Simulation summary

Compound  Symmetry  Case  Theory  Remark  Result  observed
NiAs-type chromium antimonide  -  -  DFT (PBEsol)  -  net moment 1.30 μB/atom  -
scheelite-type silver pertechnetate  I4_1/a  at 3 GPa  DFT (r2SCAN)  -  calculated band gap 1.51 eV  -
Zn3SeTe2  P3m1  -  DFT (PBEsol)  without LO-TO splitting  top optical phonon 217 cm-1  -
Y2GeSiO7  C2/m  -2% uniaxial strain along [100]  DFT (PBEsol)  -  lattice constant a 10.46 Å; lattice constant b 9.177 Å; lattice constant c 6.905 Å; density 4.388 g/cm³; mean distance to the nearest neighbour 1.785 Å; shortest distance from Ge to its first shell of neighbours 1.733 Å  -
HfV2TiSi4  Pmm2  at 10 GPa  DFT (PBEsol)  -  density of states within about 0.2 eV of the Fermi level 0.616 states/eV per atom  -
wurtzite AlSb  P63mc  +1.5% biaxial strain in the (0001) plane  DFT (PBEsol)  without LO-TO splitting  top optical phonon 314 cm-1  unstrained AlSb (F-43m): highest zone-centre phonon 319 cm⁻¹ (infrared reststrahlen reflectivity)
MoSSe  -  two-dimensional crystal  WC  -  mean in-plane Young's modulus of the sheet 119.2 N/m  -
HfPtNi2Si4  Pm  -  SevenNet-l3i5 (machine-learned potential)  doubtful: it relaxed to a cell whose proportions differ from the given one's by over 8%  bulk modulus 155 GPa  -
Sc2Ge2Se5  P-3m1  -  GLLB-SC  -  mean electron mass 0.28 m_e  -
marcasite-type nickel diantimonide  -  +0.8% biaxial strain in the (010) plane  DFT (PBEsol)  -  volume 20.9 Å³/atom  unstrained NiSb2 (Pnnm): volume 19.00 Å³/atom (diffraction)
LuBi2O4Cl  P4/mmm  -0.5% biaxial strain in the (001) plane  PBEsol+D3  -  volume 15.6 Å³/atom  unstrained LuBi2O4Cl (P4/mmm): volume 16.18 Å³/atom (diffraction)
Mo3FeN4  P2/m  -  MACE-MPA-0 (machine-learned potential)  -  energy of formation -0.30 eV/atom  -
ordered Si0.5Ge0.5  P6_3/mmc  -  DFT (PBE)  -  bulk modulus 74 GPa  -
NiPtCu  P3m1  -  DFT (PBEsol)  -  density of states within about 0.2 eV of the Fermi level 1.183 states/eV per atom; mean Fermi velocity 3.132 10⁵ m/s; spin polarisation near the Fermi level -61.46 %; largest spin moment on one atom 0.511 μB  -
Sc6GaTe2  P-62m  -  DFT (PBEsol)  -  bulk modulus 77 GPa  -
In6WO12  R-3  +1.5% biaxial strain in the (0001) plane, other dimensions held  MACE-MPA-0 (machine-learned potential)  -  energy relative to the unstrained cell 5.746 meV/atom; mean in-plane stress, positive in tension 4.579 GPa  -
GaS  -  sheet, -1.2% biaxial strain in its plane  HSE06@PBE  -  ionization energy 6.81 eV  -
CsCr2O6  Fd-3m  -  DFT (PBE)  -  energy of formation -1.61 eV/atom  -
Sc2InAlN4  R-3m  +1% uniaxial strain along [0001]  PET-OMat-S (machine-learned potential)  -  volume 11.2 Å³/atom  -
copper cadmium tin sulfide (Cu2CdSnS4)  P-3m1  at 5 GPa  DFT (PBEsol)  -  calculated band gap 0.00 eV  Cu2CdSnS4 (tetragonal, I-42m) at ambient pressure: band gap 1.4 eV
BaSrZr2O6  R3m  -  rigid-ion Morse (force field)  doubtful  volume 14.6 Å³/atom  -
La2YLuO6  P3m1  +1% uniaxial strain along [0001], other dimensions held  PW91  -  calculated smallest direct gap 4.229 eV  -
ordered Ga0.5Al0.5Te  -  two-dimensional crystal  PBEsol+SOC  doubtful  electron affinity 3.73 eV  -
Ga2AlNAs2  Imm2  -  DFT (PBEsol)  -  density 5.075 g/cm³; mean distance to the nearest neighbour 2.215 Å; lattice constant a 3.710 Å; lattice constant b 3.784 Å; lattice constant c 15.39 Å; mean distance from the N site to its 4 nearest neighbours 2.068 Å  -
ordered W0.875Mo0.125  P-4m2  +1% uniaxial strain along [110]  DFT (PBEsol)  -  volume 16.0 Å³/atom  -
TlGaPAs  Pmm2  -  DFT (r2SCAN)  -  volume 25.1 Å³/atom  -
SnCdO2  P4mm  on the lattice of SnGeO2  r2SCAN+rVV10  doubtful: the gap is so narrow that the bands may be inverted  hole mass (harmonic mean over directions) 1.210 m_e  -
KBiGe2O6  I-42m  -  DFT (PBEsol)  -  volume 11.0 Å³/atom  -
C15 HfZn2  Fd-3m  -  CHGNet 0.3.0 (machine-learned potential)  -  bulk modulus 85 GPa  -
PX-phase lead titanate  -  -  DFT (PBE)  -  calculated band gap 2.35 eV  -
GeSb2Se2Te2  -  sheet  DFT (PBEsol)  without LO-TO splitting  top optical phonon 199 cm-1  -
TiNi3GeSi3  Pm  -  MACE-MPA-0 (machine-learned potential)  -  bulk modulus 141 GPa  -